Compound	Space group	System	Functional	Remark	Result	lab value
Cd₃Mg₃SeTe₅	P3m1, #156	-	DFT (LDA)	-	mh* (harmonic average over directions) 0.250 m0	-
AgYSb₂	P4/nmm, #129	-	DFT-PBEsol	-	atomic volume 23.5 A^3/atom	-
Ti₂SrBaO₆	P4/mmm, #123	-	DFT-PBEsol	-	atomic volume 12.2 A^3/atom	-
ordered W₀.₅Mo₀.₅Te₂	-	2D slab	DFT-HSE06	-	calculated band gap 1.52 eV	-
NiCoB	Ima2, #46	-	DFT-PBE	-	average DOS within approximately ±0.2 eV of the Fermi level 1.018 states/eV per atom; spin polarisation near the Fermi level -35.92 %; largest atomic spin magnetic moment 0.434 μ_B	-
Mg2NiCd2Zn	F222	+1% uniaxial strain along [100]	DFT-r2SCAN	-	atomic volume 17.8 A^3/atom	-
GaLiS₂	Amm2, #38	-	DFT-PBEsol	-	calculated band gap 1.83 eV	GaLiS2 (Pna21): band gap = 4.15 eV
Al₃As₂Sb	Imm2, #44	-	DFT (LDA)	doubtful: it includes the strain energy of another functional's geometry	E_form -0.36 eV/atom	-
MnKI₃	P6₃/mmc, #194	-	DFT-HSE06	-	calculated band gap 3.74 eV	-
sulvanite-type TaCu₃Te₄	-	-	DFT-PBEsol	-	crystal density 7.266 g/cm^3; mean nearest-neighbor separation 2.587 Å; lattice parameter a 5.863 Å; ⟨dNN⟩ (Te site, 4-fold coordination) 2.596 Å	a = 5.928 Å (powder, X-ray diffraction)
PbSi₃C₂Ge₂	Cm, #8	+1% biaxial strain in the (001) plane	DFT-PBEsol	-	longest Si–neighbour distance in the first coordination sphere 1.959 Å; εzz (z normal to the (001) plane) -0.629 %	-
CoCu2In	P4mm	-	DFT-PBEsol	-	magnetic moment 0.14 Bohr magnetons per atom	-
AlPbZn	P4mm, #99	-	SevenNet-0 (machine-learned potential)	-	C11 46.48 GPa; C12 35.57 GPa; C13 39.89 GPa; C33 58.61 GPa; C44 -0.67 GPa	-
GaTe	-	sheet, +3% biaxial strain in its plane	DFT-PBEsol	-	total energy per atom referenced to zero strain 13.37 meV/atom; mean in-plane 2D stress (positive = tensile) 1.978 N/m	-
SnRuBa₂O₆	P4/mmm, #123	-	DFT-PBEsol	without LO-TO splitting	maximum zone-center phonon frequency (no LO-TO splitting) 723 cm-1	-
ordered In₀.₅Ga₀.₅Se	-	2D slab, +4% biaxial strain in its plane	DFT-HSE06	-	calculated lowest direct band-gap energy E_dir 1.864 eV	-
Sb₂Te₃	-	2D slab, -0.8% uniaxial strain along a shortest lattice vector	DFT-PBE	-	mean nearest-neighbor separation 3.048 Å; out-of-plane distance between the outermost atoms 7.432 Å; minimum distance from Te to its nearest neighbors 3.013 Å; longest Te–neighbour distance in the first coordination sphere 3.190 Å; transverse in-plane strain ε_trans 0.192 %	-
Zr3Si3N8	R3	-4.5% biaxial strain in the (0001) plane	DFT (LDA)	-	calculated lowest direct band-gap energy E_dir 2.588 eV	-
tetragonal BaTiO3	P4mm	at 2 GPa	PET-OMAD-S (machine-learned potential)	-	minimum optical phonon frequency ω_min at the Γ point (imaginary modes negative) -107.4 cm-1	-
Ru₂LaCaO₆	Fm3̄m, #225	-	revPBE	-	E_form -1.69 eV/atom	-
GaAlZr₁₀Sb₆	P3̄1m, #162	-	DFT-r2SCAN	-	atomic volume 21.2 A^3/atom	-
SnCs₂Cl₃I₃	R3m, #160	-	DFT-PBEsol	-	lattice parameter a 7.977 Å; lattice constant c 18.80 Å; crystal density 4.191 g/cm^3; mean nearest-neighbor separation 2.889 Å	-
CrTi₂CN₂	P3̄m1, #164	-1.5% biaxial strain in the (11-20) plane	DFT-PBEsol	-	εzz (z normal to the (112̄0) plane) 0.881 %	-
In₂CuAuO₄	C2/m, #12	-1.6% uniaxial strain along [100]	DFT-PBEsol	-	atomic volume 14.1 A^3/atom	-
ordered SnS₀.₅Se₀.₅	P4/mmm, #123	-	PET-OMat-S (machine-learned potential)	-	E − E(R3̄m ordering) 9.568 meV/atom	-
AlScCu₂O₄	P3̄m1, #164	-	DFT-PBE	-	average electron effective mass 0.59 m0	-
IrMoO5	Pmma	+3.6% shear strain between [001] and [010]	DFT-r2SCAN	-	calculated band gap 0.00 eV	-
Mn₄DySi₂	P4₂/mnm, #136	-	DFT-PBE	-	lattice parameter a 6.971 Å; lattice constant c 3.894 Å	-
Cd4HgSe5	R3m	-	PET-OMat-S (machine-learned potential)	-	C44 12.87 GPa	-
Cr₆LiNa₂O₁₃	C2/m, #12	-	PBE+U	-	largest atomic spin magnetic moment 2.690 μ_B	-
AlPN₂	P6̄m2, #187	-	revPBE	-	average DOS within approximately ±0.2 eV of the Fermi level 0.383 states/eV per atom	-
SnHf₂SiO₈	I4̄m2, #119	-	HSE06@PBE	-	calculated lowest direct band-gap energy E_dir 5.130 eV	-